First-principles data

compound, symmetry, system, functional, cell volume per atom [Å³/atom], observed
GaFe, Pm-3m, no spin, r2SCAN meta-GGA, 11.6, GaFe (R-3m): volume 13.33 Å³/atom (diffraction)
IrPtBr7, Pnma, -, r²SCAN+rVV10, 26.9, -
PdNi2Fe2As4, C2/m, -, r²SCAN+rVV10, 15.1, -
CuRuFeMnTi2, P4/nmm, -, r2SCAN meta-GGA, 13.6, -
ScWP, Pnma, -, r2SCAN meta-GGA, 15.8, -
MnMo2Hf, P4mm, -, r2SCAN meta-GGA, 16.7, -
AlIn2N2, P-4, -, r2SCAN meta-GGA, 15.4, -
ZnCa3O, Pm-3m, -, r2SCAN meta-GGA, 22.2, -
WRuCoTe6, P-1, -, r²SCAN+rVV10, 24.4, -
FeCsO2, P6_322, -, r²SCAN+U, 19.2, -
Co2Hf, P6_3/mmc, -, r2SCAN meta-GGA, 13.6, Co2Hf (Fd-3m): volume 13.68 Å³/atom (diffraction)
Bi2CaTeSe3, R3m, -, r2SCAN meta-GGA, 30.6, -
Ti24W32C39, R-3m, -, r2SCAN meta-GGA, 11.3, -
double perovskite MoMgBa2O6, -, -, r2SCAN meta-GGA, 13.3, -
Ba2HfIrO6, R-3m, -, r2SCAN meta-GGA, 14.3, -
PdCuAgO2, P2, -, r2SCAN meta-GGA, 12.8, -
LiSm2YTe5, Cmc21, -, r2SCAN meta-GGA, 31.8, -
Cu4BiO3, P-1, -, r²SCAN+rVV10, 13.2, -
RuScAg2O5, P2_1/c, -, r2SCAN meta-GGA, 13.0, -
AgTe2, Pa-3, -, r²SCAN+rVV10, 28.1, -
SnZn3O5, Pmn2_1, -, r²SCAN+rVV10, 11.7, -
CuSrAsF7, P2_1/m, -, r2SCAN meta-GGA, 15.6, -
Rh2Mn2H, Cmce, -, r2SCAN meta-GGA, 12.0, -
Be2SiON2, Cmc2_1, -, r2SCAN meta-GGA, 7.9, -